triclinic K₂CoSi₃O₈ (P1) was studied in r2SCAN+U, where its minimum Si–O interatomic distance equals 1.58 angstrom, its minimum Co–O interatomic distance equals 1.96 angstrom and its minimum K–O interatomic distance equals 2.61 angstrom.

Within r2SCAN+rVV10, monoclinic K₃Pa₂PuSe₆ (C2/m) is found to have a formation energy of -1.7 eV/atom.

Within r2SCAN+U+rVV10, Rb3Mn2Cl7 (I4/mmm) is found to have an elastic stiffness C11 of 55.2 GPa, an elastic stiffness C12 of 14.6 GPa, an elastic stiffness C13 of 17.1 GPa, an elastic stiffness C33 of 52.7 GPa, an elastic stiffness C44 of 7.8 GPa and an elastic stiffness C66 of 15.4 GPa.

Within r²SCAN, monoclinic Na₃AlF₆ (P2₁/c) is found to have a G-modulus of 32.2 GPa, an E of 81.6 GPa, a transverse contraction ratio of 0.27, a mass per unit volume of 3.02 g/cm^3, a B of 58.0 GPa and a universal anisotropy factor A_U of 0.29. Experiment gives it a shear modulus of 27 GPa (polycrystal, 99.5% dense, resonance frequency and static compression), a Young's modulus of 68 GPa (polycrystal, 99.5% dense, resonance frequency and static compression), a Poisson's ratio of 0.24 (polycrystal, 99.5% dense, resonance frequency) and a density of 2.97 g/cm³ (α, cryolite).

Within r²SCAN, tetragonal MgRh₄Sn₃ (I4/mmm) is found to have a worst-axis ρ_0λ of 16.1 ×10⁻¹⁶ Ω m².

BaAu8Zn4 (I4/mmm) was studied in r²SCAN, where its principal EFG component V_zz at the Ba site equals 0.56 ×10²¹ V/m², its asymmetry parameter η of the Ba EFG tensor equals 0.00, its Ba NQCC (absolute value) equals 3.19 MHz, its highest nuclear quadrupole resonance frequency of barium equals 1.60 MHz, its principal EFG component V_zz at the Zn site equals 3.31 ×10²¹ V/m² and its asymmetry parameter η of the Zn EFG tensor equals 0.56.

tetragonal LaGdOs₂P₂O₂ (P4mm) was studied in r²SCAN, where its V/N equals 17 Å^3/atom.

monoclinic Tl₅AtCl₄ (C2/m) was studied in r2SCAN+rVV10, where its principal EFG component V_zz at the At site equals -13.9 ×10²¹ V/m² and its asymmetry parameter η of the At EFG tensor equals 0.47.

triclinic Si₃CCl₈ (P1̄) was studied in r2SCAN+rVV10, where its average Si Bader charge equals 2.94 e, its average C Bader charge equals -2.77 e and its average Cl Bader charge equals -0.76 e.

Within r2SCAN + SOC, monoclinic Ge₃As₂P (C2/m) is found to have a spin splitting ΔE_VB of 0.00 meV, a valence-band spin-splitting coefficient α of 0.00 eV Å, a conduction-band spin splitting of 0.00 meV and a conduction band spin splitting parameter α_c of 0.00 eV Å.

Within r2SCAN+U, murdochite-type Ni₆MnO₈ is found to have a 300 K effective density of valence-band states N_V of 3.1e+20 cm^-3, an E(VB) − E(VB−1) in the spin channel of the valence-band maximum of 0.00 eV and a separation of the valence-band edges of the two spin channels of 0.00 eV.

Within HSE06, stillwellite-type PrGeBO₅ (P3₁) (remark: 4f levels left out) is found to have a theoretical energy band gap of 6.0 eV.